Computed values

Crystal  Space group  System  Theory  Remark  Result  expt.
SnPSe<sub>3</sub>  P2<sub>1</sub>/c  ε_[100] = -1%, uniaxial  PET-MAD-S 1.6 (machine-learned potential)  -  strain energy 0.385 meV per atom; applied uniaxial stress (σ > 0 for tension) -0.465 GPa  -
fluorite-type cobalt disilicide  Fm-3m  ε_[110] = -1.5%, uniaxial  GGA-PBE  -  density of states N(E) averaged over approximately E<sub>F</sub> ± 0.2 eV 0.330 states/eV per atom; mean magnitude of the group velocity on the Fermi surface 7.588 10⁵ m/s  -
K2NiF4-type calcium orthosilicate  -  +2% (110) biaxial strain  GGA-PBEsol  -  minimum optical phonon frequency ω<sub>min</sub> at the Γ point (imaginary modes negative) 167.1 cm^-1; direction-averaged optical dielectric constant 3.792; direction-averaged n(0) 1.947  unstrained Ca2SiO4 (β (larnite), P21/c): refractive index 1.715 (at 589 nm)
LaMnZn<sub>2</sub>  P4/mmm  -  WC  -  total magnetic moment per atom 0.82 μB/atom  -
AlBr<sub>3</sub> (aluminium bromide)  -  free-standing 2D crystal, keeping the IrBr<sub>3</sub> lattice  GGA-PBE  -  calculated lowest direct bandgap 4.147 eV  -
BaSrNI  R3m  -  GGA-PBEsol  -  elastic stiffness constant C<sub>33</sub> 80.80 GPa; elastic stiffness constant C<sub>44</sub> 21.72 GPa; ν<sub>VRH</sub> 0.280; longitudinal acoustic velocity (polycrystalline average) 3.671 km/s; transverse sound velocity v<sub>t</sub> of the polycrystalline aggregate 2.030 km/s; Debye temperature from elastic constants 220.4 K  -
alpha-Si3N4  P31c  +0.8% biaxial strain in the (0001) plane  GFN1-xTB (tight binding)  -  direction-averaged hole mass m<sub>h</sub> (harmonic mean) 2.513 m₀; strain energy 1.591 meV per atom; mean in-plane normal stress in the tension-positive convention 2.804 GPa  -
Ru<sub>3</sub>PtNi<sub>3</sub>Ge<sub>4</sub>  P3m1  -  MACE-MPA-0 (machine-learned potential)  -  VRH shear modulus G 43.52 GPa; Hill Young's modulus E<sub>H</sub> 121.5 GPa; elastic stiffness constant C<sub>11</sub> 285.3 GPa; elastic stiffness constant C<sub>12</sub> 198.5 GPa; elastic stiffness constant C<sub>13</sub> 147.4 GPa; elastic stiffness constant C<sub>33</sub> 231.1 GPa  -
tetragonal rutile tin(IV) oxide  -  at p = 12 GPa  GGA-PBE  without LO-TO splitting  highest-frequency Γ mode without LO–TO splitting 778 cm^-1  SnO2 (rutile, P42/mnm) at ambient pressure: highest zone-centre phonon 782 cm⁻¹ (single crystal, B2g, Raman active)
thortveitite-type indium digermanate  -  +2.4% (010) biaxial strain  GGA-PBE  -  atomic volume 13.7 Å^3/atom  unstrained In2Ge2O7 (C2/m): volume 12.54 Å³/atom (diffraction)
orthorhombic zinc silicon nitride  -  ε_[001] = -1%, uniaxial  PBE+D3  -  atomic volume 10.4 Å^3/atom  -
1T-HfS2  P-3m1  -  HSE06@PBE  -  calculated lowest direct bandgap 2.814 eV  -
CdHgSeTe  R3m  -  GGA-PBE  -  a-axis length 4.550 Å; c 22.26 Å; density ρ 6.487 g/cc; mean NN distance 2.748 Å  -
Sr<sub>2</sub>CuCoO<sub>6</sub>  P4/mmm  ε_[100] = +1%, uniaxial  SevenNet-0 (machine-learned potential)  -  atomic volume 11.7 Å^3/atom  -
In<sub>2</sub>AlN<sub>3</sub>  P-3m1  at p = 8 GPa  LDA  -  CBM effective mass 0.27 m₀  -
WFe  Cmmm  ε_[001] = +2%, uniaxial  TPSS  -  density of states N(E) averaged over approximately E<sub>F</sub> ± 0.4 eV 0.736 states/eV per atom; maximum site-projected spin moment 2.023 μ_B  -